crystal  space group  case  method  cell volume per atom [Å³/atom]  experiment
Ti2Pd2NiCuZn2  #115  -  DFT-r2SCAN  13.8  -
Ca3BiBrCl2  #123  -  vdW-DF2  33.4  -
Sn2Te5  #12  -  BEEF-vdW  38.2  -
rock-salt magnesium selenide  -  -  HSE06+D3  19.9  -
LaAgAu2  #139  -  r²SCAN+SOC  22.5  -
AgNiP  P4/nmm  -  DFT-HSE06  14.3  -
LaPt4Pd  F-43m  -  TM  17.9  -
Sc3InGaN5  #44  -  DFT-HSE06  11.2  -
chalcopyrite magnesium silicon arsenide  -  -  DFT-r2SCAN  23.4  -
calcium dioxide  #71  -  SCAN  12.7  -
Al3As2Sb  #156  -  DFT-PBEsol  25.0  -
MgPtPd2  #123  -2% (001) biaxial strain  HSE12s  15.0  -
Ca2Zn3O5  #160  -  DFT-HSE06  14.1  -
AgAuN4Te2  #2  -  DFT (LDA)  23.7  -
Ag2ZnIn2Se4S  #8  -  HSE12s+SOC  26.4  -
ZrMnFeP2  #22  -  r²SCAN+rVV10  12.8  -
graphite (carbon)  #194  ε_[1-100] = +2%, uniaxial  r²SCAN+rVV10  8.9  unstrained C (P63/mmc): volume 8.82 Å³/atom (diffraction)
La2HfZrO7  #8  -  DFT-PBEsol  17.8  -
ScAuGe  #216  ε_[111] = -1.6%, uniaxial  PET-OMAD-S (machine-learned potential)  19.7  unstrained ScAuGe (P63mc): volume 18.34 Å³/atom (diffraction)
beryllium dihydride  #122  ε_[100] = -1.2%, uniaxial  DFT-PBEsol  7.5  unstrained BeH2 (Ibam): volume 8.09 Å³/atom (diffraction)
Ti2Si3C5  #156  -  DFT-r2SCAN  11.4  -
Ba4As2HBr  #166  -  rSCAN  35.4  -
WInO4  #65  -  DFT-HSE06  11.9  -
BaRu2Sn2  I4/mmm  -  DFT-r2SCAN  24.3  -
GaAl2P2As  #156  -  DFT-r2SCAN  21.2  -
ScBr2I  #63  -  DFT-r2SCAN  34.1  -
CdHg2ZnTe4  #38  -  DFT (LDA)  32.1  -
Ag5Sn  #5  -  DFT-HSE06  18.6  -
La3AuGa2  #123  -0.75% (001) biaxial strain  DFT-r2SCAN  26.7  -
K2HfTeO6  #225  ε_[001] = -1.2%, uniaxial  r²SCAN+D3(BJ)  12.6  -
TaP  Cmcm  -  r²SCAN+SOC  15.4  -
VMoN2  #149  -  DFT-r2SCAN  9.3  -